Computed values

Compound, Space group, Case, experimental value, Functional, Result
Mg6 Nb1 Pb3 V2, C2/m, lattice fixed to that of Mg6Ti2NbPb3, -, DFT (r2SCAN), DOS near E_F (about ±0.4 eV) 0.399 states/eV per atom; spin polarisation of the electronic states near the Fermi level 5.69 %; largest local magnetic moment (spin contribution) 2.747 μ_B
high-pressure clinoenstatite (MgSiO3), C2/c, -0.75% biaxial strain in the (001) plane, unstrained MgSiO3 (Pbca): volume 10.42 Å³/atom (diffraction), hybrid DFT (HSE06), cell volume per atom 10.1 Å^3/atom